- Fe6ScGe4 [R-3m, no. 166]: r2SCAN E_form -0.2 eV per atom
- Na3Sc(BO3)2 [P-1]: r2SCAN E_form -2.7 eV per atom
- Al3GaNb2Zr3 [P-3m1, no. 164]: r2SCAN E_form -0.4 eV per atom
- VNbF6 [R-3, no. 148]: r2SCAN+U maximum local magnetic moment 2.16 μB, μ0M 0.31 T, E(lowest non-FM order) − E(FM) 1 meV per magnetic atom
- Li2GeO3 (lithium metagermanate) [Cmc21, no. 36]: r2SCAN E_form -2.1 eV per atom
- NbTiO4 [P-1, no. 2]: r2SCAN+D4 calculated direct band gap 0.66 eV
- Mn2AsBr [P-3m1]: r2SCAN+U+rVV10 average volume per atom 23 Å^3/atom
- KHCO3 (potassium bicarbonate) [P1, no. 1]: PBE0 E_form -1.6 eV per atom
- potassium blue bronze (Mo10K3O30): r2SCAN+rVV10 average volume per atom 14 Å^3/atom; vs expt.: volume = 14.08 Å³/atom (diffraction)
- RuTiLiO4 [Imm2, no. 44]: r2SCAN average volume per atom 10 Å^3/atom
- K5Rb4Br9 [I4/mmm, no. 139]: PBE average volume per atom 63 Å^3/atom
- MoMnSr2O6 [R-3, no. 148]: r2SCAN calculated direct band gap 0.61 eV
- Zr2BaF10 [C2/c, no. 15]: a learned potential, on a structure that the potential relaxed and DFT didn't V_MLIP (MLIP-relaxed geometry, not DFT-relaxed) 20.80 Å^3/atom, ΔEf with both energy and relaxation from an ML potential instead of DFT -4.009 eV per atom, energy relative to competing phases from a machine-learning potential, on a geometry optimized with the potential but not with DFT 65 meV/atom
- Fe2(PO4)Cl [I41/a]: r2SCAN+U E_form -1.8 eV per atom
- YO2H2F [P21/m, no. 11]: DD-r2SCANH with spin-orbit coupling energy by which the lowest direct gap exceeds the band gap with the DD-r2SCANH functional 0.00 eV
- P2O2F4 [P21]: PBE+D3 average volume per atom 16 Å^3/atom
- Be2Cr [Fd-3m, no. 227]: r2SCAN maximum local magnetic moment 2.73 μB, μ0M 0.00 T, E(lowest non-FM order) − E(FM) -411 meV per magnetic atom
- Fe2OBr4 [C2/m, no. 12]: r2SCAN+rVV10 magnetization M 0.0 Bohr magnetons per atom
- ThBa2O4 [C2/m, no. 12]: HSE06 calculated direct band gap 4.41 eV
- Bi3O4Br [P4/mmm]: r2SCAN+rVV10 D_calc 8.97 g cm⁻³, energy relative to the most stable decomposition products -8 meV/atom, atomization energy per atom 3.92 eV per atom
- CrZn2CdTe4 [I222, no. 23]: r2SCAN+rVV10 maximum local magnetic moment 3.63 μB, μ0M 0.19 T, spin polarization ratio at the Fermi energy (absolute value) 100 %, E(lowest non-FM order) − E(FM) 8 meV per magnetic atom
- Co2S3 (cobalt(III) sulfide) [R-3c, no. 167]: HSE06 calculated direct band gap 0.93 eV
- Nd6O10 [C2/m, no. 12]: r2SCAN (remark: 4f moments left out) magnetization M 0.0 Bohr magnetons per atom
- Mn2NaF6 [C2/m, no. 12]: PBE maximum local magnetic moment 3.66 μB, μ0M 0.82 T, E(lowest non-FM order) − E(FM) 0.0 meV per magnetic atom